Computed values

Task: estimate the r2SCAN-L result for ReAlSi (P4/nmm, no. 129).
Answer: volume 13.5 Å³/atom

Task: estimate the DFT (r2SCAN) result for TiRhNi4 (F-43m).
Answer: volume 11.8 Å³/atom

Q: What does SCAN give for hexagonal MoP?
A: The volume is 14.3 Å³/atom.
When it is measured, the volume is 14.35 Å³/atom (diffraction).

Task: estimate the r2SCAN+SOC result for PtAlIn (P4/nmm, no. 129) (superlattice with 1/1 periodicity).
Answer: volume 19.4 Å³/atom

Task: estimate the SevenNet-0 (machine-learned potential) result for Pd$_2$Pt$_2$NiCu$_3$ (P4/mmm, no. 123) (superlattice with 2/2 periodicity).
Answer: volume 13.8 Å³/atom

Task: estimate the SevenNet-0 (machine-learned potential) result for VW$_3$ (Immm, no. 71).
Answer: volume 15.6 Å³/atom

Task: estimate the DFT (PBEsol) result for antiperovskite Sc3InN (Pm-3m).
Answer: volume 17.3 Å³/atom
Experiment gives it a volume of 17.60 Å³/atom (diffraction).

Q: What does DFT (r2SCAN) give for GaInO2 (R-3m)?
A: The volume is 14.2 Å³/atom.

Q: What does PET-OMat-S (machine-learned potential) give for TiSeS (Imma, no. 74) (superlattice with 1/1 periodicity)?
A: The volume is 21.1 Å³/atom.

Task: estimate the DFT (PBEsol) result for HfZrZnN (C2/m) (2 + 2 superlattice).
Answer: volume 15.0 Å³/atom

Task: estimate the PET-OMat-S (machine-learned potential) result for Mn2Al4GaGe (P-6m2) (1 + 1 superlattice).
Answer: volume 14.9 Å³/atom

Q: What does DFT (PBEsol) give for GdLuCu$_2$Si$_2$ (P$\bar{3}$m1, no. 164) (superlattice with 1/1 periodicity)?
A: The volume is 17.6 Å³/atom.

Task: estimate the MACE-MPA-0 (machine-learned potential) result for La$_2$Rh$_2$Pd$_2$BiSbAs$_2$ (P2$_1$/m, no. 11) (superlattice with 2/2 periodicity).
Answer: volume 21.5 Å³/atom

Q: What does DFT (PBEsol) give for SrEu$_2$Bi$_2$ (P$\bar{3}$m1, no. 164)?
A: The volume is 36.6 Å³/atom.

Q: What does hybrid DFT (HSE06) give for GaVO4 (P2/c)?
A: The volume is 9.6 Å³/atom.

Task: estimate the CHGNet 0.3.0 (machine-learned potential) result for CuNi (P-3m1) (4 + 4 superlattice).
Answer: volume 11.2 Å³/atom

Task: estimate the DFT (PBEsol) result for Ga2GeTe (R-3m).
Answer: volume 21.4 Å³/atom

Task: estimate the DFT (PBEsol) result for Hf3Zr3GeBi2 (P3) (2 + 2 superlattice).
Answer: volume 21.9 Å³/atom

Q: What does mBEEF give for B1 ZrN?
A: The volume is 11.9 Å³/atom.
Measurements on it find a volume of 11.99 Å³/atom (diffraction).

Task: estimate the PET-MAD-S 1.6 (machine-learned potential) result for Ta$_2$Te$_2$Se$_3$S$_3$ (Pm, no. 6) (superlattice with 1/1 periodicity).
Answer: volume 24.3 Å³/atom

Q: What does PET-OMAD-S+D3(BJ) (machine-learned potential) give for SrCaMo$_2$O$_8$ (I$\bar{4}$, no. 82) (superlattice with 1/1 periodicity)?
A: The volume is 13.2 Å³/atom.

Task: estimate the OFR2 result for La2NiCuAs2 (P-6m2).
Answer: volume 20.6 Å³/atom

Q: What does hybrid DFT (HSE06) give for CrMoP$_2$ (P$\bar{6}$m2, no. 187) (superlattice with 2/2 periodicity)?
A: The volume is 13.0 Å³/atom.

Q: What does DFT (r2SCAN) give for Cs₂AgCuTe₂ (P6̄m2, hexagonal)?
A: The volume is 36.0 Å³/atom.

Q: What does DFT (PBEsol) give for ordered InSe$_{0.5}$S$_{0.5}$ (P2/m, no. 10) (superlattice with 1/1 periodicity) (remark: doubtful: it relaxed to a cell whose proportions differ from the given one's by over 8%)?
A: The volume is 24.3 Å³/atom.

Task: estimate the PET-OMat-S (machine-learned potential) result for LaYN$_2$ (P4/mmm, no. 123) (superlattice with 1/1 periodicity).
Answer: volume 16.8 Å³/atom

Q: What does MACE-MPA-0 (machine-learned potential) give for LaIr$_2$AsSi (I4mm, no. 107)?
A: The volume is 18.3 Å³/atom.

Q: What does DFT (r2SCAN) give for NiPtAu$_2$Ag$_4$ (Pm, no. 6) (superlattice with 1/1 periodicity)?
A: The volume is 16.2 Å³/atom.

Task: estimate the DFT (r2SCAN) result for wurtzite InAs.
Answer: volume 28.5 Å³/atom
In the lab, InAs (F-43m) shows a volume of 27.79 Å³/atom (diffraction).

Q: What does r2SCAN+D3(BJ)-ATM give for CsRbH$_2$Te$_2$ (Pm, no. 6) (superlattice with 1/1 periodicity)?
A: The volume is 36.6 Å³/atom.

Q: What does DFT (PBEsol) give for V$_{10}$PtRh (Pmmm, no. 47) (superlattice with 1/1 periodicity)?
A: The volume is 13.0 Å³/atom.

Task: estimate the PET-OMat-S (machine-learned potential) result for InGa3PNAs2 (Pmm2) (1 + 1 superlattice).
Answer: volume 20.8 Å³/atom